{"compound": "AgCuIn", "space_group": "I4mm", "method": "PBEsol", "average volume per atom [Å^3/atom]": 16}
{"compound": "intermetallic TiCu2Ag", "space_group": "P4mm", "method": "PBEsol", "average volume per atom [Å^3/atom]": 14}
{"compound": "magnesium boronitride", "space_group": "P6_3/mmc", "system": "+1.5% biaxial strain in the (0001) plane", "method": "PET-MAD-S 1.6 (machine-learned potential)", "average volume per atom [Å^3/atom]": 13, "measured": "unstrained Mg3BN3 (P63/mmc): volume = 12.46 Å³/atom (diffraction)"}
{"compound": "Al4GeHfO10", "space_group": "Amm2", "system": "at 2.5 GPa", "method": "PBEsol0+SOC", "average volume per atom [Å^3/atom]": 10}
{"compound": "PbZnPAs", "space_group": "R3m", "method": "r2SCAN", "average volume per atom [Å^3/atom]": 25}
{"compound": "Zr3N2S", "space_group": "P63/mmc", "method": "r2SCAN", "average volume per atom [Å^3/atom]": 14}
{"compound": "Bi3S3O2", "space_group": "I4/mmm", "method": "PET-OMAD-S+D3(BJ) (machine-learned potential)", "average volume per atom [Å^3/atom]": 20, "measured": "volume = 20.31 Å³/atom (diffraction)"}
{"compound": "Cs2SrCaI2Br4", "space_group": "I4/mmm", "method": "vdW-DF-cx", "average volume per atom [Å^3/atom]": 41}
{"compound": "MgZn4S3Te2", "space_group": "Imm2", "system": "+1% uniaxial strain along [100]", "method": "PBEsol", "average volume per atom [Å^3/atom]": 23}
{"compound": "barium lanthanum copper germanide (BaLaCu2Ge2)", "space_group": "P4mm", "method": "r2SCAN+SOC", "average volume per atom [Å^3/atom]": 24}
{"compound": "cobalt rhodium fluoride (CoRhF6)", "space_group": "R-3", "method": "PBEsol", "average volume per atom [Å^3/atom]": 12}
{"compound": "Sn2GeSi", "space_group": "Pmm2", "system": "-0.75% biaxial strain in the (001) plane", "method": "PBEsol", "average volume per atom [Å^3/atom]": 27}
{"compound": "GeGa2O4", "space_group": "Ama2", "system": "-1% biaxial strain in the (010) plane", "method": "PBEsol", "average volume per atom [Å^3/atom]": 14}
{"compound": "NaBiZr2O6", "space_group": "R3", "method": "r2SCAN", "average volume per atom [Å^3/atom]": 14}
{"compound": "SnO2", "space_group": "P21", "method": "HSE06", "remark": "doubtful: this method may have relaxed the cell to another structure than the given one", "average volume per atom [Å^3/atom]": 24, "measured": "SnO2 (P42/mnm): volume = 11.91 Å³/atom (diffraction)"}
{"compound": "magnesium zinc sulfide (MgZn3S4)", "space_group": "Amm2", "method": "rev-vdW-DF2", "average volume per atom [Å^3/atom]": 22}
{"compound": "PoGa2Te4", "space_group": "I4/m", "method": "PBEsol", "average volume per atom [Å^3/atom]": 31}
{"compound": "InGa2NAs2", "space_group": "Imm2", "method": "r2SCAN", "average volume per atom [Å^3/atom]": 20}
{"compound": "Ta3NbMn2", "space_group": "Fmm2", "method": "MACE-MPA-0 (machine-learned potential)", "average volume per atom [Å^3/atom]": 16}
{"compound": "copper monoxide", "space_group": "P4_2/mmc", "method": "PBEsol", "average volume per atom [Å^3/atom]": 11, "measured": "CuO (C2/c): volume = 10.13 Å³/atom (diffraction)"}
{"compound": "LaY2Tl3S3TeSe2", "space_group": "Cm", "method": "rev-vdW-DF2", "average volume per atom [Å^3/atom]": 30}
{"compound": "Al5AsSb4", "space_group": "R3m", "system": "-1.6% biaxial strain in the (0001) plane", "method": "PBEsol", "average volume per atom [Å^3/atom]": 27}
{"compound": "PtS2O8", "space_group": "C2/m", "method": "rVV10", "average volume per atom [Å^3/atom]": 13}
{"compound": "TeSnO4", "space_group": "P213", "method": "CHGNet 0.3.0 (machine-learned potential)", "average volume per atom [Å^3/atom]": 17}